Computed values

When InGa3As3Sb (space group Cm) is calculated with MACE-MPA-0 (machine-learned potential), the lowest zone-centre optic mode frequency (negative when imaginary) is 47.36 1/cm.
When ZrSnTe (space group P4/nmm) is calculated with PBE, the lattice parameter along the a axis is 4.108 Å and the c lattice constant is 8.788 Å. When it is measured, a = 4.055, c = 8.711 Å.